crystal; symmetry; case; method; remark; result; experiment
tetragonal AuHf2; I4/mmm; (107) face; DFT-r2SCAN; -; work function 3.97 eV; -
Mg3CdS4; P-43m; -; DFT-HSE06; -; lattice thermal conductivity in its best direction at 300 K by the Boltzmann equation in HSE06 13.22 W/(m K); -
monoclinic Cd2HgO3; C2/m; -; DFT-HSE06; -; calculated band gap 1.38 eV; -
K2LiGaAs2; Cmce; -; DFT-r2SCAN; -; formation energy -0.72 eV per atom; -
Ni3N; P6322; -; DFT-r2SCAN; -; "spin polarisation of the current, negative for the minority spin 0.00 %; lowest plasma frequency of any direction 2.56 eV; highest plasma frequency of any direction 3.81 eV; resistivity times mean free path 14.7 10⁻¹⁶ Ω m²; resistivity times mean free path, along the best axis 9.6 10⁻¹⁶ Ω m²; resistivity times mean free path, along the worst axis 20.0 10⁻¹⁶ Ω m²"; -
Cu2ZnSiTe4; I-4; -; DFT-r2SCAN; without LO-TO splitting; highest zone-center phonon frequency 333 cm⁻¹; -
monoclinic Ni3Fe2; C2/m; -; DFT-r2SCAN; -; volume 11.0 Å³ per atom; -
orthorhombic Sn3Ti2O10; Cmm2; -; BSE on r2SCAN; -; "linear dichroism of the O K edge 2.43 Mb; depth of the O K edge's first peak under the conduction band by the Bethe-Salpeter equation 0.7 eV"; -
inverse spinel nickel ferrite; Imma; -; r2SCAN+U; -; "Debye mean of the sound speeds 4.21 km/s; highest sound speed in any direction 7.76 km/s; lowest sound speed in any direction 3.31 km/s; acoustic impedance of a polycrystal 39.9 MRayl; least lattice thermal conductivity at 300 K by Cahill's model 1.35 W/(m K)"; -
α-dicalcium silicate; P-3m1; (11-20) face; DFT-r2SCAN; -; ionization potential 3.90 eV; -
tetragonal calcium bismuth tantalate (CaBi2Ta2O9); I4/mmm; -; DFT-HSE06; -; calculated band gap 3.64 eV; -
hexagonal lanthanum oxysulfide; -; -; DFT-HSE06; -; calculated least direct gap 4.42 eV; -
rhombohedral WGd6O12; R-3; -; DFT-r2SCAN; -; formation energy -3.53 eV per atom; WGd6O12 (phase not stated): formation enthalpy = -6410.3 kJ/mol (298 K)
cubic Bi3Np; Pm-3m; -; DFT-r2SCAN; -; "density 11.90 g/cm³; energy above competing phases 80 meV/atom; cohesive energy 3.10 eV/atom; states at Fermi level 0.60 per eV per atom"; -
Sr2MnMoO6; P21/c; -; r2SCAN+U; -; "largest atomic moment 4.16 μB; magnetisation 0.00 T; lead of parallel spins over the best other order -14 meV per magnetic atom"; ordered moment = 4.17 μB (for Mn, 1.8 K, neutron powder diffraction)
monoclinic In3YS6; P2_1/m; -; r2SCAN+rVV10; -; formation energy -1.17 eV per atom; -
L21 SnNi2Mg; -; -; r2SCAN+rVV10; -; "density 7.66 g/cm³; energy above competing phases 7 meV/atom; cohesive energy 4.02 eV/atom; states at Fermi level 0.47 per eV per atom"; -
orthorhombic Al2AgSc; Pnma; -; DFT-r2SCAN; -; "shear modulus 60 GPa; Young's modulus 148 GPa"; -
tetragonal zirconium monosulfide (ZrS); P4/nmm; -; DFT-r2SCAN; -; "width of the clear window above the lowest plasmon 0.00 eV; width of the hyperbolic range of photon energy 0.00 eV; chroma C* 7; lightness L* 82; redness a* -2; yellowness b* 6"; -
Zr4CoAg; P4/mmm; -; DFT-r2SCAN; -; "root-mean-square Fermi velocity 3.93 10⁵ m/s; plasma frequency along a 3.65 eV; plasma frequency along b 3.65 eV; plasma frequency along c 1.90 eV"; -
orthorhombic CuSiON; Cmce; -; Boltzmann equation in the hybrid HSE06; -; "share of the lattice thermal conductivity that is tunnelling between modes at 300 K by the Boltzmann equation in HSE06 1.42 %; ratio of the best direction's lattice thermal conductivity to the worst's at 300 K by the Boltzmann equation in HSE06 1.54; lattice thermal conductivity in its worst direction at 300 K by the Boltzmann equation in HSE06 25.02 W/(m K); mean width of the phonons, as a share of their frequency, at 300 K by the Boltzmann equation in HSE06 0.72 %; mean lattice thermal conductivity in HSE06 at 300 K 33.4 W/(m K)"; -
monoclinic thulium tantalate (TmTaO4); P2/c; (010) face; r2SCAN+rVV10; -; surface energy 1.07 J/m²; -
orthorhombic Al9Ir3Pr2; Cmcm; (100) face; DFT-r2SCAN; -; work function 3.84 eV; -
MnFe4; Fmmm; -; revTPSS; -; volume 10.8 Å³ per atom; -
CuC2NH5I; P-1; -; HSE06+D3; -; "calculated least direct gap 3.73 eV; density 3.47 g/cm³; energy above competing phases 158 meV/atom"; -
tetragonal Ga2Cu2Er; I4/mmm; -; DFT-r2SCAN; -; "ratio of the second-greatest to the greatest of the three principal plasma energies 0.82; share of sunlight that a flat surface absorbs 33 %; transmittance of daylight through a film 10 nm thick 50 %; plasmonic quality −ε1/ε2 at 633 nm 1.21; reflectance at 633 nm 71 %; contrast of the reflectance between polarisations at 633 nm 15 points"; -
orthorhombic Mg3Cs2Te4; Ibam; -; r2SCANh; -; volume 38.4 Å³ per atom; -
tetragonal CdBeGe2As4; I-42m; -; r2SCAN+rVV10; -; "shear modulus 41 GPa; Young's modulus 103 GPa"; -
hexagonal GaScO3; P6_3cm; (11-20) face; DFT-r2SCAN; -; surface energy 1.12 J/m²; -
orthorhombic GaMnO3F; Imma; -; r2SCAN+U+rVV10; -; volume 9.7 Å³ per atom; -
FeSi-type ruthenium monosilicide; -; -; DFT-r2SCAN; -; lattice thermal conductivity in its best direction at 300 K by the Boltzmann equation in r2SCAN 16.02 W/(m K); -
monoclinic TiBa2OF6; Cc; -; DFT-r2SCAN; -; bulk modulus 62 GPa; -